Within r²SCAN+rVV10, RbCaF3 (rubidium calcium fluoride) (space group Pm-3m) is found to have a V/N of 17.3 A^3/atom. Experimentally, RbCaF3 (Pm-3m) has a volume of 17.56 Å³/atom (diffraction). Within PBE+D3, RbAuI3 (rubidium gold iodide) (space group C2/m) is found to have a V/N of 39.6 A^3/atom. Measurements on it find a volume of 40.85 Å³/atom (295 K, diffraction). CaC2-type strontium carbide was studied in DFT-LDA, where its V/N equals 17.8 A^3/atom. Experiment gives it a volume of 19.09 Å³/atom (diffraction). Within BEEF-vdW, elpasolite cesium silver antimony chloride is found to have a V/N of 33.2 A^3/atom. When it is measured, the volume is 30.32 Å³/atom (213 K, diffraction). LaIn3 intermetallic (space group Pm-3m) was studied in DFT-LDA, where its V/N equals 25.2 A^3/atom. Within r²SCAN+D4, cubic perovskite lithium barium fluoride is found to have a V/N of 12.5 A^3/atom. Within RPBE, Th2Se5 (thorium selenide) (space group Pbcn) is found to have a V/N of 25.3 A^3/atom. Experimentally, Th2Se5 (Pbcn) has a volume of 24.07 Å³/atom (diffraction). monoclinic CaSi2O5 was studied in PBEsol, at 300 K with vibrations, on the crystal relaxed again in that, where its V/N equals 10.2 A^3/atom. In experiments on CaSi2O5 (C2/c), the volume is 10.00 Å³/atom (diffraction). Within HSEsol, Ni3B (trinickel boride) (space group Pnma) is found to have a V/N of 8.9 A^3/atom. When it is measured, the volume is 9.48 Å³/atom (293 K, diffraction). Within B3LYP, β-silicon carbide is found to have a V/N of 10.5 A^3/atom. Experimentally, SiC (F-43m) has a volume of 10.35 Å³/atom (diffraction). Tb4GaSbS9 (space group Aea2) was studied in revPBE+D3, where its V/N equals 21.1 A^3/atom. Experimentally, it has a volume of 21.94 Å³/atom (293 K, diffraction). Within LAK, skutterudite LaRu4Sb12 is found to have a V/N of 25.2 A^3/atom. Within r²SCAN+D3, NaCl-type silver fluoride is found to have a V/N of 14.7 A^3/atom. In the lab, it shows a volume of 14.89 Å³/atom (diffraction). CsCl-type LaAg (space group Pm-3m) was studied in vdW-DF2, where its V/N equals 30.6 A^3/atom. Measurements on it find a volume of 26.58 Å³/atom (diffraction). Within r²SCAN+D4, willemite-type zinc germanate is found to have a V/N of 13.2 A^3/atom. When it is measured, the volume is 13.41 Å³/atom (diffraction). Within optB88-vdW, α-titanium (space group P63/mmc) is found to have a V/N of 17.1 A^3/atom. Experimentally, it has a volume of 17.66 Å³/atom (diffraction). Sc5Sn3 intermetallic (space group P63/mcm) was studied in B3LYP, where its V/N equals 23.9 A^3/atom. Measurements on it find a volume of 22.85 Å³/atom (diffraction). Within HSE06+D3, LiH (space group Fm-3m) is found to have a V/N of 7.1 A^3/atom. Experiment gives LiH (Fm-3m) a volume of 8.16 Å³/atom (diffraction). rocksalt europium selenide was studied in AM05, where its V/N equals 26.8 A^3/atom. When EuSe (Fm-3m) is measured, the volume is 29.66 Å³/atom (diffraction). Within r2SCAN meta-GGA, MnI2 (space group P-3m1) is found to have a V/N of 35.6 A^3/atom. Within HSE06+D3, ErSi2 (space group P6/mmm) is found to have a V/N of 17.5 A^3/atom. Within r²SCAN0, PbO (lead(II) oxide) (space group P4/nmm) is found to have a V/N of 21.1 A^3/atom. In experiments on it, the volume is 19.65 Å³/atom (30 K, diffraction). tetragonal dimanganese antimonide was studied in DFT-LDA, where its V/N equals 14.3 A^3/atom. In the lab, Mn2Sb (P4/nmm) shows a volume of 18.17 Å³/atom (diffraction). HoAu2 intermetallic (space group I4/mmm) was studied in PBE+D3, where its V/N equals 20.1 A^3/atom. When HoAu2 (I4/mmm) is measured, the volume is 20.15 Å³/atom (diffraction).